Pb2HfTiO6 [P4/mmm]; DFT (LDA) (remark: doubtful: it includes the strain energy of another functional's geometry); formation energy from the elements: -2.7 eV atom⁻¹
SnGe4STe4 [R3m]; LAK (remark: doubtful: it includes the strain energy of another functional's geometry); formation energy from the elements: 0.0 eV atom⁻¹
TaNb3As2P2 [Pmm2]; DFT-r2SCAN; formation energy from the elements: -0.9 eV atom⁻¹
zinc-blende gallium phosphide [F-43m]; PET-OMAD-S (machine-learned potential); formation energy from the elements: -0.4 eV atom⁻¹; vs lab value: formation enthalpy = -103 kJ/mol (from red phosphorus, at 298 K, by solution calorimetry in liquid tin)
FeB-type titanium monosilicide; DFT (LDA) (remark: doubtful: it includes the strain energy of another functional's geometry); formation energy from the elements: -0.9 eV atom⁻¹; vs lab value: formation enthalpy = -39.2 kcal/mol (298 K)
vacancy-ordered double perovskite cesium hexachlorostannate; DFT-PBEsol; formation energy from the elements: -1.6 eV atom⁻¹
Cd6Te3SSe2 [Cm]; PBE+D3 (remark: doubtful: it includes the strain energy of another functional's geometry); formation energy from the elements: -0.5 eV atom⁻¹
Ga2TeSe [R3m], 2D slab, 1-layer slab; DFT (LDA) (remark: doubtful: it includes the strain energy of another functional's geometry); formation energy from the elements: -0.4 eV atom⁻¹
ScTaC2 [R-3m]; DFT-PBEsol (remark: doubtful: it includes the strain energy of another functional's geometry); formation energy from the elements: -0.8 eV atom⁻¹
ZrTaCN [P3m1]; rev-vdW-DF2 (remark: doubtful: it includes the strain energy of another functional's geometry); formation energy from the elements: -1.2 eV atom⁻¹
TaTiS2Se2 [C2/m]; DFT-r2SCAN (remark: doubtful: it includes the strain energy of another functional's geometry); formation energy from the elements: -1.2 eV atom⁻¹
In2GaAl2As5 [R3m]; DFT-PBEsol; formation energy from the elements: -0.3 eV atom⁻¹
BiSb3Se3Te3 [Cm]; PBE+D3(BJ); formation energy from the elements: -0.2 eV atom⁻¹
LaRu3SiGe [P63/mmc]; optB88-vdW (remark: doubtful: it includes the strain energy of another functional's geometry); formation energy from the elements: -0.4 eV atom⁻¹
ZnSiP2 (zinc silicon phosphide) [P3m1]; DFT-PBEsol; formation energy from the elements: -0.2 eV atom⁻¹; vs lab value: ZnSiP2 (I-42d): formation enthalpy = -123.9 kJ/mol
BaS [P63/mmc]; MACE-MPA-0 (machine-learned potential); formation energy from the elements: -2.0 eV atom⁻¹; vs lab value: BaS (Fm-3m): formation enthalpy = -460 kJ/mol (298 K)